First-principles data

- NiRu (P4/mmm), in the NiPt lattice: DFT (r2SCAN) (remark: doubtful) DOS near EF (about ±0.2 eV) 0.748 states/eV per atom, highest spin moment of any atom 1.757 μ_B
- InGa2P2As (I-4m2): DFT-PBEsol bulk modulus B0 73 GPa
- CdHgZnTe3 (P3m1): Stillinger-Weber (force field) wavenumber of the lowest-lying optical phonon at the Brillouin zone centre (negative if imaginary) 38.72 cm-1
- ordered Cd0.6Zn0.4Se0.4Te0.6 (Imm2), (010) biaxial strain, ε = -1%: Stillinger-Weber (force field) ΔE vs. the undeformed cell 1.580 meV/atom, average in-plane stress (σxx + σyy)/2 (tensile > 0) -0.862 GPa
- TaRh (P4/mmm), in the TaPt lattice: BEEF-vdW wavenumber of the lowest-lying optical phonon at the Brillouin zone centre (negative if imaginary) 117.9 cm-1
- zirconium monosulfide (P4/nmm), (110) biaxial strain, ε = -0.8%: DFT-PBEsol (remark: doubtful) average Fermi velocity 5.186 10⁵ m/s
- RbBrF6 (R-3m): DFT-PBEsol E_f -1.6 eV per atom
- BaAgO2 (P4/mmm): HSE12s+SOC theoretical band gap 0.0 eV
- ordered Ta0.5Nb0.5Si2 (Cm): rev-vdW-DF2 (remark: doubtful: it includes the strain energy of another functional's geometry) E_f -0.1 eV per atom
- NiIn2 (I4/mcm): PET-OMat-S (machine-learned potential) elastic stiffness c44 21.45 GPa, Voigt-Reuss-Hill Poisson ratio ν_VRH 0.335, longitudinal sound speed in the polycrystalline material 3.192 km s⁻¹, isotropic aggregate VS 1.590 km s⁻¹, Debye temperature ΘD from the average sound velocity 198.9 K
- L21 Cu2ZnAl (Fm-3m): rSCAN average volume per atom 13 A^3/atom
- Ca2ThS4 (Cmmm): hybrid DFT (HSE06) theoretical minimum vertical band gap 3.594 eV
- YAu (Cmcm): HSEsol average volume per atom 23 A^3/atom [lab value: YAu (Pm-3m): volume 22.54 Å³/atom (diffraction)]
- YPdGe2 (R-3m): hybrid DFT (HSE06) DOS near EF (about ±0.2 eV) 0.263 states/eV per atom, average Fermi velocity 7.141 10⁵ m/s
- delafossite silver aluminate (R-3m): rVV10 average volume per atom 11 A^3/atom [lab value: AgAlO2 (P63/mmc): volume 11.09 Å³/atom (diffraction)]
- LiGaSeS (I212121), (001) biaxial strain, ε = +1.5%: HSEsol theoretical minimum vertical band gap 3.644 eV, ΔE vs. the undeformed cell 1.255 meV/atom, average in-plane stress (σxx + σyy)/2 (tensile > 0) 0.622 GPa
- Y2SiSe (R-3m), in the Sc2SiSe lattice: DFT (LDA) DOS near EF (about ±0.2 eV) 0.265 states/eV per atom, average Fermi velocity 4.907 10⁵ m/s
- InFeF6 (P-1), -1% strain applied along the [11-20] axis: hybrid DFT (HSE06) cell parameter along the c axis 5.611 Å, calculated density 3.989 g/cm3, avg. NN distance rNN 1.950 Å, min. F–1NN distance 1.931 Å, largest F–ligand distance in the first coordination shell 2.076 Å
- CoSi2Al6 (P-62m): SevenNet-0 (machine-learned potential) wavenumber of the lowest-lying optical phonon at the Brillouin zone centre (negative if imaginary) 113.9 cm-1
- ordered PbS0.2Te0.8 (R3m): DFT-PBEsol (remark: without LO-TO splitting) highest phonon wavenumber at q = 0 (without LO–TO splitting) 202 cm-1
- TaMo8 (I4/mmm), under 1.5 GPa pressure: DFT-PBEsol average volume per atom 15 A^3/atom
- NbMo3S2Se6 (P3m1): vdW-DF3-opt2 E_f -0.8 eV per atom
- Hg3Ag (Cmmm): r2SCAN+SOC DOS near EF (about ±0.2 eV) 0.277 states/eV per atom, average Fermi velocity 11.26 10⁵ m/s
- barium metatantalate (P4/mmm): mBEEF average volume per atom 14 A^3/atom
- ordered In0.5Al0.25Ga0.25Se (I-42m): DFT-PBEsol DOS near EF (about ±0.2 eV) 0.057 states/eV per atom
- L12 HfPt3 (Pm-3m): BEEF-vdW DOS near EF (about ±0.2 eV) 0.076 states/eV per atom
- lithium sodium sulfate (I-4), in the NaLiSeO4 lattice: hybrid DFT (HSE06) theoretical minimum vertical band gap 7.057 eV
- SnCd4Se5 (I-4): DFT (LDA) (remark: doubtful: it includes the strain energy of another functional's geometry) E_f -0.4 eV per atom
- rubidium tetrafluoroaluminate (P4/mmm): PET-MAD-S 1.6 (machine-learned potential) average volume per atom 14 A^3/atom [lab value: volume 14.07 Å³/atom (diffraction)]
- HfSnPtSe5S (P1): hybrid DFT (HSE06) (remark: doubtful: it includes the strain energy of another functional's geometry) mixing enthalpy with respect to P312 HfSnPtS6 and P312 HfSnPtSe6 -2.911 meV/atom
- SbAs3S2Se4 (Cm): PET-OMat-S+D3(BJ) (machine-learned potential) average volume per atom 23 A^3/atom
- SbPO4 (Cmcm): OFR2 theoretical band gap 3.7 eV